First-principles data

Task: estimate the HSE06 result for trigonal yttrium silver selenide (YAgSe2) (P3m1, no. 156).
Answer: theoretical E_gap 2.65 eV

Task: estimate the G0W0 with spin-orbit coupling result for tetragonal cesium silver oxide (CsAgO) (I4/mmm, no. 139).
Answer: theoretical E_gap 3.00 eV

Q: What does r2SCAN+D4 give for hexagonal ordered W0.5Mo0.5S2 (P-6m2, no. 187)?
A: The theoretical E_gap is 1.23 eV.
When W0.5Mo0.5S2 (alloy, P63/mmc) is measured, the band gap is 1.4 eV (photoluminescence at ambient conditions).

Q: What does r2SCAN give for BaCd2PbBi (Cmcm)?
A: The theoretical E_gap is 0.00 eV.

Task: estimate the HSE06 result for orthorhombic KMgPO4 (potassium magnesium phosphate) (Pna2_1, no. 33).
Answer: theoretical E_gap 6.43 eV

Q: What does PBE0 give for triclinic AsCsF7Sb (P1, no. 1)?
A: The theoretical E_gap is 6.63 eV.

Task: estimate the an optimally tuned hybrid with spin-orbit coupling result for monoclinic Cd2ClP3 (C2/c, no. 15).
Answer: theoretical E_gap 2.39 eV
As measured, Cd2ClP3 (C2/c) has a band gap of 1.87 eV (powder).

Task: estimate the HSE06 result for trigonal calcium copper zinc phosphide (Ca3Cu2Zn2P4) (P-3m1, no. 164).
Answer: theoretical E_gap 0.65 eV

Task: estimate the rev-vdW-DF2 result for MgGa2Te2 (R-3m).
Answer: theoretical E_gap 0.00 eV

Task: estimate the r2SCAN result for B2 rhodium silicide.
Answer: theoretical E_gap 0.00 eV

Q: What does HSE06 give for tetragonal NRbSc2Te2 (P4/mmm, no. 123)?
A: The theoretical E_gap is 1.04 eV.

Q: What does HSE06 give for orthorhombic sodium lithium palladium telluride (NaLiPdTe2) (Cmc2_1, no. 36)?
A: The theoretical E_gap is 0.90 eV.

Q: What does PBEsol give for monoclinic scandium tantalum nitride (Sc3Ta2N6) (C2/m, no. 12)?
A: The theoretical E_gap is 0.00 eV.

Q: What does HSE06 give for monoclinic ClO4V (P2_1, no. 4)?
A: The theoretical E_gap is 2.64 eV.

Q: What does HSE06 give for triclinic CdS3Sb (P-1, no. 2)?
A: The theoretical E_gap is 1.62 eV.

Q: What does HSE06 give for orthorhombic rubidium strontium iodide (RbSrI3) (Pnma, no. 62)?
A: The theoretical E_gap is 5.01 eV.

Q: What does HSE06 give for VReO6 (P1)?
A: The theoretical E_gap is 2.16 eV.

Task: estimate the HSE06 result for monoclinic La2LiO6P (P2/c, no. 13).
Answer: theoretical E_gap 6.29 eV

Q: What does HSE06 give for Cs6O2Te (P31m)?
A: The theoretical E_gap is 2.48 eV.

Q: What does PBEsol give for tetragonal barium iridium germanide (BaIr2Ge2) (I4/mmm, no. 139)?
A: The theoretical E_gap is 0.00 eV.

Q: What does HSE06 give for rhombohedral LaOPZn (R-3m, no. 166)?
A: The theoretical E_gap is 1.95 eV.
Experiment gives LaOPZn (phase not stated) an optical gap of 1.7 eV (direct allowed; weak absorption tail below 3 eV, assigned with bulk data and calculations, optical absorption).

Q: What does HSE06 give for trigonal GeIn4S4Si (P3m1, no. 156)?
A: The theoretical E_gap is 1.73 eV.

Task: estimate the an optimally tuned hybrid result for rhombohedral lithium scandium sulfide (LiScS2) (R-3m, no. 166).
Answer: theoretical E_gap 2.97 eV

Task: estimate the r2SCAN+rVV10 result for Tl2BaSnTe4 (I-42m).
Answer: theoretical E_gap 0.62 eV

Q: What does PBEsol give for tetragonal lithium osmium phosphide (Li2OsP2) (P4/mbm, no. 127)?
A: The theoretical E_gap is 0.00 eV.

Q: What does HSE06 give for hexagonal B2Hf3O12Sr3 (P-62m, no. 189)?
A: The theoretical E_gap is 5.21 eV.

Task: estimate the r2SCAN+rVV10 result for Rb2NiP (P-3m1).
Answer: theoretical E_gap 0.00 eV

Q: What does HSE06 give for cubic LiZnP (lithium zinc phosphide) (F-43m, no. 216)?
A: The theoretical E_gap is 1.87 eV.
As measured, it has a band gap of 2.04 eV (optical measurement at room temperature).

Task: estimate the HSE06 result for orthorhombic CuPPtS2 (Cmc2_1, no. 36).
Answer: theoretical E_gap 0.71 eV

Q: What does HSE06 give for α-NaFeO2-type HfN2Sr (R-3m, no. 166)?
A: The theoretical E_gap is 1.18 eV.

Task: estimate the HSE06 result for LiAlSiS4 (P222).
Answer: theoretical E_gap 4.25 eV

Task: estimate the HSE06 result for monoclinic InBr3 (indium(III) bromide) (C2/m, no. 12).
Answer: theoretical E_gap 3.65 eV